{"formula": "CuAu-ordered GaSb0.5As0.5", "sg": "P-4m2", "case": "superlattice with 1/1 periodicity", "xc": "PET-MAD-S 1.6 (machine-learned potential)", "volume [Å³/atom]": 25.8}
{"formula": "Ge4 Nb1 Si4 V1 W2", "sg": "Pmmm", "case": "superlattice with 1/1 periodicity", "xc": "PBE", "volume [Å³/atom]": 14.6}
{"formula": "ordered W0.5Mo0.5Se0.5S0.5Te", "sg": "P3m1", "case": "superlattice with 1/1 periodicity", "xc": "PET-MAD-S 1.6+D3(BJ) (machine-learned potential)", "volume [Å³/atom]": 22.0}
{"formula": "ordered Hf0.5Ti0.5VCN", "sg": "P4/mmm", "case": "superlattice with 1/1 periodicity", "xc": "PBEsol", "volume [Å³/atom]": 9.8}
{"formula": "Co1 Ge4 Ni1", "sg": "R-3m", "xc": "MACE-MPA-0 (machine-learned potential)", "volume [Å³/atom]": 15.5}
{"formula": "ordered Hf1.5Zr1.5CN", "sg": "R3", "case": "superlattice with 1/1 periodicity", "xc": "PET-OMat-S (machine-learned potential)", "volume [Å³/atom]": 14.7}
{"formula": "ordered ThPSe0.5S0.5", "sg": "P2_1/m", "case": "superlattice with 2/2 periodicity", "xc": "MACE-MPA-0 (machine-learned potential)", "volume [Å³/atom]": 22.1}
{"formula": "N6 Nb1 Ta4 V1", "sg": "P-6", "case": "superlattice with 2/2 periodicity", "xc": "PBEsol", "volume [Å³/atom]": 10.9}
{"formula": "Pb1 Se1 Sn1 Te1", "sg": "P4/mmm", "xc": "r²SCAN", "volume [Å³/atom]": 31.1}
{"formula": "Al1 Fe4 Zr1", "sg": "Pmma", "case": "superlattice with 2/2 periodicity", "xc": "PBEsol", "volume [Å³/atom]": 12.9}
{"formula": "cubic perovskite MgAgF3", "xc": "PET-MAD-S 1.6+D3(BJ) (machine-learned potential)", "volume [Å³/atom]": 11.7}
{"formula": "ordered NiGe0.25Si0.75", "sg": "Pm", "xc": "MACE-MPA-0 (machine-learned potential)", "volume [Å³/atom]": 12.5}
{"formula": "cubic GaN", "xc": "MACE-MPA-0 (machine-learned potential)", "volume [Å³/atom]": 11.7, "experiment": "GaN (P63mc): volume 11.52 Å³/atom (diffraction)"}
{"formula": "Au1 Lu1 Sn1", "sg": "P6_3mc", "xc": "rev-vdW-DF2", "volume [Å³/atom]": 22.6, "experiment": "Au1 Lu1 Sn1 (F-43m): volume 23.58 Å³/atom (diffraction)"}
{"formula": "BaGa4", "sg": "I4/mmm", "xc": "PBEsol", "volume [Å³/atom]": 21.7, "experiment": "volume 22.48 Å³/atom (diffraction)"}
{"formula": "ordered ZnSe0.5S0.5", "sg": "P3m1", "case": "superlattice with 4/4 periodicity", "xc": "PBE+D3(BJ)", "volume [Å³/atom]": 21.0}
{"formula": "ordered Nb0.5Ta0.5S0.75Te0.75Se0.5", "sg": "P3m1", "xc": "rVV10", "volume [Å³/atom]": 23.7}
{"formula": "ordered Mo0.5W0.5SiC2", "sg": "P3m1", "case": "superlattice with 2/2 periodicity", "xc": "LDA", "volume [Å³/atom]": 11.3}
{"formula": "As1 Cd1 La1 Li1 Sb1", "sg": "Pmmm", "case": "superlattice with 1/1 periodicity", "xc": "PET-OMAD-S (machine-learned potential)", "volume [Å³/atom]": 23.3}
{"formula": "ordered GaAl0.5In0.5NAs", "sg": "P3m1", "case": "superlattice with 1/1 periodicity", "xc": "PBEsol", "volume [Å³/atom]": 17.6}
{"formula": "F4 Rb1 Y1", "sg": "R-3m", "xc": "LDA", "volume [Å³/atom]": 15.8}
{"formula": "Ga1 P1", "xc": "PET-MAD-S 1.6 (machine-learned potential)", "volume [Å³/atom]": 20.2, "experiment": "volume 20.24 Å³/atom (diffraction)"}
{"formula": "As2 Cr1 Mn1 Ni2", "sg": "Pmm2", "case": "superlattice with 1/1 periodicity", "xc": "PBEsol", "volume [Å³/atom]": 12.7}
{"formula": "Mo1 Nb1 S2 Se2", "sg": "P3m1", "case": "superlattice with 4/4 periodicity", "xc": "PBE+D3(BJ)", "volume [Å³/atom]": 19.1}